Calculated properties

In experiments on bulk GeO2 (rutile, P42/mnm), the band gap is 4.68 eV (10 K, optical absorption). When the rutile GeO2 (1 0 0) surface (space group P4_2/mnm) (8.9 Å film) is calculated with GGA-PBEsol, the calculated bandgap is 2.13 eV.
As measured, bulk Si3N4 (amorphous) has a band gap of 5.0 eV (298 K). We ran HSE06@PBE on the (0001) surface of beta-Si3N4 (space group P63/m) (4.4 Å film) and found that its calculated bandgap is 2.61 eV.
Experimentally, bulk AuSb2 (Pa-3) has a band gap of 0 eV (a metal, no gap). We ran GGA-PBEsol on the (0 0 1) surface plane of aurostibite (AuSb2) (6.8 Å film) and found that its calculated bandgap is 0.00 eV.
We ran GGA-PBEsol on Sc3In2GaN6 (space group R3) and found that its calculated bandgap is 1.55 eV.
When beta-Y2Si2O7 is calculated with HSE06@PBE, the calculated bandgap is 6.69 eV.
We ran SCAN on SnGeSi8C10 (space group Pm) and found that its calculated bandgap is 1.45 eV.
We ran rev-vdW-DF2 on the In2AlP2As (1 0 0) surface (space group Imm2) (8.3 Å film) (remark: doubtful: the k-points may have missed a band edge, or a crossing of bands) and found that its calculated bandgap is 1.38 eV.
In the lab, SrS (Fm-3m) shows a band gap of 4.1 eV. When B1 SrS is calculated with GGA-PBE, the calculated bandgap is 2.50 eV.
In experiments on bulk Al2S3 (P61), the band gap is 4.1 eV. When the Al2S3 (0001) surface (space group R-3c) (10.9 Å film) is calculated with r²SCAN, the calculated bandgap is 1.76 eV.
We ran PW91 on the (100) surface of Ru2CuAl (space group Pmn21) (8.6 Å film) and found that its calculated bandgap is 0.00 eV.
When WS2 (R3m) is measured, the optical gap is 2.02 eV (film, 1 layer, photoluminescence band centre). We ran GGA-PBE on a sheet of 3R-WS2 (space group R3m) (5 layers) and found that its calculated bandgap is 0.94 eV.
When Cu2WS2Se2 (space group Cmm2) is calculated with PBEsol+U, the calculated bandgap is 0.90 eV.
When the defect stannite ZnGa2S4 (1 0 1) surface (4.7 Å film) is calculated with r²SCAN, the calculated bandgap is 2.62 eV.
Measurements on LiNbO3 (R3c) find an optical gap of 3.68 eV (direct, stoichiometric composition). When ferroelectric LiNbO3 is calculated with DFT-LDA, the calculated bandgap is 3.48 eV.
When the (11-20) surface of Pd2BiSb (space group P-6m2) (4.2 Å film) is calculated with GGA-PBE, the calculated bandgap is 0.00 eV.
We ran GGA-PBE on AgAlSSe (space group Cc) and found that its calculated bandgap is 1.46 eV.